| compound | space group | functional | result | experimental value |
|---|---|---|---|---|
| Lu6Ga2N | Fm-3m | HSE06 | average DOS within approximately ±0.2 eV of the Fermi level 0.722 states/eV per atom; Voigt–Reuss–Hill shear modulus 43.95 GPa; modulus of elasticity (Hill average) 108.9 GPa; second-order elastic constant C11 118.8 GPa; second-order elastic constant C12 45.14 GPa; second-order elastic constant C44 49.46 GPa | - |
| C14H14N4O6 | P-1 | rVV10 | cell volume per atom 8.8 Å3/atom | volume 9.58 Å³/atom (150 K, diffraction) |
| Ag2HgGeS2Te2 | Aem2 | r²SCAN | effective mass of electrons 0.07 m0 | - |
| Sr2LiAuIn4 | Amm2 | r2SCAN+rVV10 | cell volume per atom 25.5 Å3/atom | - |